- rhombohedral GeTi₃O₈ (space group R3m), +1.2% biaxial strain parallel to (0001): DFT-PBEsol volume 23.6 Å³ per atom
- hexagonal SnS₂ (space group P6₂22): DFT-PBEsol volume 35.4 Å³ per atom
- PdAu4 (space group C2/m), -1.5% biaxial strain in the (010) plane: DFT-PBEsol volume 16.3 Å³ per atom
- Sr2TiMnO6 (space group P4/mmm): DFT-PBE volume 11.8 Å³ per atom
- hexagonal diamond Sn (space group P6₃/mmc): vdW-DF-cx volume 35.8 Å³ per atom [observed: Sn (I41/amd): volume = 27.06 Å³/atom (298 K, diffraction)]
- zinc-blende ZnS, +0.75% biaxial strain parallel to (110): DFT-PBEsol volume 19.4 Å³ per atom [observed: unstrained ZnS (F-43m): volume = 19.84 Å³/atom (diffraction)]
- tetragonal Zr₂HfSr₃O₉ (space group P4/mmm): revTPSS volume 14.3 Å³ per atom
- monoclinic GaCdSe₂Br (space group P2/m): PET-OMat-S (machine-learned potential) volume 28.2 Å³ per atom